Simulation summary

CdBe7S5Se3 in P3m1 by HSE06 hybrid DFT => heat of formation -1.0 eV atom⁻¹
ScAlNAs in R3m by HSE06 hybrid DFT => calculated band gap E<sub>g</sub> 0.0 eV
NaPt<sub>2</sub>S<sub>3</sub> in R-3m by HSE06 hybrid DFT => calculated smallest direct gap 2.033 eV
In<sub>4</sub>SOTe<sub>4</sub> in Imm2 by BEEF-vdW (remark: doubtful: it includes the strain energy of another functional's geometry) => heat of formation -0.4 eV atom⁻¹
LiCuSc<sub>2</sub>S<sub>4</sub> in I-42m by DFT (PBEsol) => heat of formation -1.4 eV atom⁻¹
PbSn<sub>3</sub>Se<sub>4</sub> in Cmmm by DFT (PBEsol) (remark: without LO-TO splitting) => top zone-centre optical mode 147 cm^-1
Ti<sub>2</sub>Si<sub>3</sub>C<sub>5</sub> in R3m by DFT (PBEsol) => stiffness matrix element C13 102.5 GPa, stiffness matrix element C33 400.6 GPa, stiffness matrix element C44 44.20 GPa, ν<sub>H</sub> 0.309, aggregate compressional wave velocity V<sub>P</sub> 9.418 km/s, isotropic aggregate V<sub>S</sub> 4.952 km/s
ZrPt<sub>2</sub>Ni in P4/mmm by SCAN (remark: doubtful: it includes the strain energy of another functional's geometry) => heat of formation -1.0 eV atom⁻¹
FeCo<sub>4</sub>Al<sub>3</sub> in P4/mmm by DFT (PBEsol) (remark: without LO-TO splitting) => top zone-centre optical mode 402 cm^-1
YInO3 in Pnma by r2SCAN meta-GGA => low-frequency dielectric constant 35; vs experimental value: YInO3 (P63cm): static permittivity 10 (295 K, impedance spectroscopy)
Cd<sub>2</sub>GeSiAs<sub>4</sub> in I-4, at 3 GPa by r2SCAN meta-GGA => atomic volume 24 Å³/atom
CaMgSbI in R-3m by r²SCAN+D3(BJ) => atomic volume 33 Å³/atom
CsZnBiBr<sub>6</sub> in P312 by HSE06 hybrid DFT => calculated band gap E<sub>g</sub> 4.3 eV
MgSc<sub>2</sub>Se in R-3m by DFT (PBEsol) => stiffness matrix element C13 39.02 GPa, stiffness matrix element C33 79.83 GPa, stiffness matrix element C44 40.35 GPa, Drude plasma energy ħω_p averaged over directions 2.990 eV, unscreened plasma energy in the basal plane 2.966 eV, unscreened plasma frequency along c 3.037 eV
CuAu-type InMg by r2SCAN meta-GGA => intrinsic resistivity at 300 K 6 μΩ-cm
ZnSiPSb in Cc, +0.75% biaxial strain in the (001) plane by DFT (PBEsol) => lowest q = 0 optical phonon frequency ν<sub>opt</sub> (minus sign if imaginary) 68.54 cm^-1